Computed values

We ran HSEsol on Zn3HgMg2S6 (P3m1, No. 156) and found that its mean atomic volume is 21.2 Å^3/atom.

Experiment gives unstrained WP (Pnma) a volume of 14.39 Å³/atom (diffraction). We ran r2SCAN on MnP-type tungsten phosphide (Pnma, No. 62) (+1% biaxial strain in the (010) plane) and found that its mean atomic volume is 14.7 Å^3/atom.

When ordered Sr0.5Ca0.5AuP (P-3m1, No. 164) is calculated with PBEsol, the computed bandgap energy is 0.00 eV.

We ran MACE-MPA-0 (machine-learned potential) on BaCaScNbO6 (F-43m) and found that its formation energy from the elements is -3.16 eV/atom.